DD-RSH-CAM run on AgAlS2 (P3m1), under +1.5% shear between [1-100] and [0001] finished: theoretical lowest direct band-gap energy E_dir = 3.060 eV [experiment: unstrained AgAlS2 (I-42d): band gap 3.13 eV (single crystal, room-temperature gap)]
DFT-HSE06 run on Ca2LaNaSe4 (Cmmm) finished: theoretical lowest direct band-gap energy E_dir = 2.928 eV, directional harmonic mean hole mass ⟨1/m_h*⟩⁻¹ = 0.555 m_e
DD-r2SCANH run on C38H22 (P21/c), at 2 GPa finished: theoretical lowest direct band-gap energy E_dir = 2.276 eV
SCAN run on LaAuSeSO8 (P3m1) finished: theoretical lowest direct band-gap energy E_dir = 1.788 eV